{"compound": "FeCSe3", "space_group": "R-3c", "method": "revTPSS", "computed electronic band gap [eV]": 0.00}
{"compound": "cubic CaO3Sn", "method": "SCAN", "computed electronic band gap [eV]": 2.56, "experiment": "CaO3Sn (perovskite, Pnma): optical gap = 4.44 eV"}
{"compound": "AlInSe2Te", "space_group": "Cm, no. 8", "system": "uniaxial [100] strain of +1.5%, laterally clamped", "method": "LDA", "computed electronic band gap [eV]": 0.00}
{"compound": "WSSe", "system": "sheet, +3% uniaxial strain in its plane, at right angles to a shortest lattice vector, other dimensions held", "method": "GFN1-xTB (tight binding)", "computed electronic band gap [eV]": 1.88}
{"compound": "hafnium zirconium nitride (HfZr2N3)", "space_group": "P-3m1, no. 164", "system": "+2.25% [0001] uniaxial strain", "method": "PBE", "computed electronic band gap [eV]": 0.00}
{"compound": "yttrium chloride (YCl3)", "system": "two-dimensional crystal", "method": "r²SCAN", "computed electronic band gap [eV]": 5.64}
{"compound": "Co2PtNi", "space_group": "Cmmm", "system": "on the lattice of Co2PtPd", "method": "PBE", "computed electronic band gap [eV]": 0.00}
{"compound": "H2SeO4", "space_group": "P212121", "system": "+1% uniaxial strain along [010]", "method": "HSE06@PBE", "computed electronic band gap [eV]": 5.67}
{"compound": "Pb4SSe3", "space_group": "P4/mmm, no. 123", "system": "-1.5% [001] uniaxial strain", "method": "HSE06", "computed electronic band gap [eV]": 0.47}
{"compound": "beta-Fe2PO5", "space_group": "I41/amd", "system": "at 10 GPa", "method": "LAK", "computed electronic band gap [eV]": 0.00}
{"compound": "AsAu2O8Sb", "space_group": "C2, no. 5", "method": "HSEsol", "computed electronic band gap [eV]": 3.39}
{"compound": "BrHgPSr", "space_group": "Pmm2, no. 25", "system": "-1% [010] uniaxial strain", "method": "HSE06@PBE", "computed electronic band gap [eV]": 0.91}
{"compound": "AsGa4PSb2", "space_group": "Cm, no. 8", "method": "r2SCAN+rVV10", "computed electronic band gap [eV]": 0.59}
{"compound": "Gd2O2Se", "space_group": "P-3m1, no. 164", "system": "+0.75% [0001] uniaxial strain", "method": "PBEsol", "computed electronic band gap [eV]": 1.22, "experiment": "unstrained Gd2O2Se (P-3m1): band gap = 3.6 eV (powder)"}
{"compound": "SSe7W4", "space_group": "P3m1, no. 156", "system": "-3% [11-20] uniaxial strain", "method": "LAK", "computed electronic band gap [eV]": 0.94}
{"compound": "GeMg2O6Sn", "space_group": "R3, no. 146", "method": "revPBE+D3", "computed electronic band gap [eV]": 3.03}
{"compound": "indium gallium antimonide (InGa3Sb4)", "space_group": "P3m1, no. 156", "system": "(0001) in-plane biaxial strain of +3%", "method": "PBE", "computed electronic band gap [eV]": 0.00, "experiment": "unstrained Ga0.75In0.25Sb (alloy, F-43m): band gap = 0.5 eV (polycrystal, 300 K, electrical and optical)"}
{"compound": "VNbO4", "space_group": "I41md", "system": "no spin", "method": "r²SCAN", "computed electronic band gap [eV]": 0.00}
{"compound": "YH2F", "space_group": "P4/mmm", "system": "at 1.5 GPa", "method": "HSE06@PBE", "computed electronic band gap [eV]": 3.68}
{"compound": "As3GaIn4P2", "space_group": "R3m, no. 160", "system": "(11-20) in-plane biaxial strain of +1%", "method": "r²SCAN", "computed electronic band gap [eV]": 0.00}
{"compound": "S2SeSn4Te", "space_group": "Cmmm, no. 65", "system": "constrained to the Pb4S2SeTe lattice", "method": "PBE", "computed electronic band gap [eV]": 0.00}
{"compound": "strontium lead tin oxide (Sr2PbSnO6)", "space_group": "P4/mmm, no. 123", "method": "rSCAN", "computed electronic band gap [eV]": 0.16}
{"compound": "Ca3PCl3", "space_group": "Pm-3m", "method": "r²SCAN", "computed electronic band gap [eV]": 2.18}
{"compound": "CsICl2", "space_group": "R-3m", "method": "GW (G₀W₀@PBE)", "computed electronic band gap [eV]": 4.41}
{"compound": "O6Pb3Se", "space_group": "Cmcm, no. 63", "method": "PBE0@PBE", "computed electronic band gap [eV]": 3.75}
{"compound": "SnSi7", "space_group": "Pmm2", "system": "on the lattice of GeSi7", "method": "HSE06", "computed electronic band gap [eV]": 0.72}
{"compound": "tin lead oxide (SnPb3O4)", "space_group": "I4mm, no. 107", "system": "+2.4% biaxial (001) strain at constant perpendicular cell length", "method": "GW (G₀W₀@PBE)", "computed electronic band gap [eV]": 1.65}
{"compound": "gallium sulfide (GaS)", "system": "two-dimensional crystal, constrained to the GaSe lattice", "method": "HSE06@PBE", "computed electronic band gap [eV]": 2.07}
{"compound": "Mg3Cd3SeTe5", "space_group": "P3m1", "system": "+1.5% shear strain between [11-20] and [1-100]", "method": "HSE06@PBE", "computed electronic band gap [eV]": 1.81}
{"compound": "indium aluminum antimonide (In2AlSb3)", "space_group": "C2221, no. 20", "system": "constrained to the Ga2AlSb3 lattice", "method": "LDA", "computed electronic band gap [eV]": 0.88}
{"compound": "Mg2SSe6Si", "system": "two-dimensional crystal, isotropic in-plane strain of +1.5%", "method": "HSE06", "remark": "doubtful: the cells may differ in a second way, such as a distortion that only some of them made, so their differences needn't come from the stated change", "computed electronic band gap [eV]": 1.77}
{"compound": "calcium tin zinc oxide (CaSnZn2O4)", "space_group": "C2/m, no. 12", "method": "PBE", "computed electronic band gap [eV]": 1.08}